Formula, Symmetry, Case, Functional, Volume [Å3/atom], measured
orthorhombic SiO2, "Fddd, No. 70", -, BKS (force field), 13.8, "SiO2 (P3221): volume = 12.56 Å³/atom (298 K, diffraction)"
monoclinic ordered W0.5Mo0.5SSe, "Pm, No. 6", +4.5% strain applied along the [100] axis, GFN1-xTB (tight binding), 18.6, -
body-centered cubic Pd, -, -, MACE-MPA-0 (machine-learned potential), 15.8, Pd (Fm-3m): volume = 14.71 Å³/atom (diffraction)
orthorhombic La4Ni13C4, "Cmmm, No. 65", -, PBE, 13.8, -